Calculated properties

[DFT-LDA] yttrium orthoaluminate (YAlO3) (space group R-3c), (0001) in-plane biaxial strain of +1%: average volume per atom = 9.9 Å3/atom [expt.: unstrained YAlO3 (P63/mmc): volume 12.34 Å³/atom (diffraction)]
[r²SCAN+D3(BJ)] HfTiS4 (space group P-3m1): wavenumber of the lowest-lying optical phonon at the Brillouin zone centre (negative if imaginary) = 32.09 cm⁻¹